Calculated properties

Na2IrO3 (#12) by DFT (PBE) => lattice constant a 5.533 angstrom, lattice parameter b 9.564 angstrom, lattice constant c 5.641 angstrom, lattice parameter β 109.55 degrees [experiment: a = 5.427, b = 9.395, c = 5.614 Å (monoclinic honeycomb, single crystal, x-ray diffraction, on the paper's own axes)]
anglesite (PbSO4) (Pnma) by RPBE => atomic volume 15.9 A^3/atom
orthorhombic Ca2Ge, on the r2SCAN structure by DD-r2SCANH with spin-orbit coupling => calculated direct band gap 0.87 eV
lacunar spinel GaV4Se8 (F-43m) by OFR2 => atomic volume 19.8 A^3/atom [experiment: volume = 20.02 Å³/atom (diffraction)]
BaFe12O19 (#194) by r2SCAN+D3 (remark: D3 may have made this false) => atomic volume 10.7 A^3/atom [experiment: volume = 10.75 Å³/atom (diffraction)]
Li2In2GeS6 (Cc), on the r2SCAN structure by G0W0@HSE06 => calculated Eg 3.96 eV [experiment: band gap = 3.45 eV]
tetragonal PdS by rev-vdW-DF2 => ΔEf -0.42 eV per atom [experiment: formation enthalpy = -0.389 eV/atom]
defect chalcopyrite HgIn2Te4 (#82) by BLYP => atomic volume 41.1 A^3/atom [experiment: volume = 33.81 Å³/atom (diffraction)]
ilmenite CoTiO3 by r2SCAN+D3 (remark: the highest polar mode's) => zone-centre transverse optical phonon frequency 675 cm⁻¹
Th2Se5 (#60) by MS2 => lattice constant a 7.937 angstrom, lattice parameter b 10.676 angstrom, lattice constant c 7.938 angstrom [experiment: a = 7.922, b = 10.716, c = 7.938 Å (diffraction, on the paper's own axes)]
Rb5Li6B11O22 (C2) by revPBE+D3 => lattice constant a 11.715 angstrom, lattice parameter b 7.120 angstrom, lattice constant c 13.868 angstrom, lattice parameter β 107.00 degrees
C14 YOs2 by PBE+D3 => Os spin moment 0.00 μ_B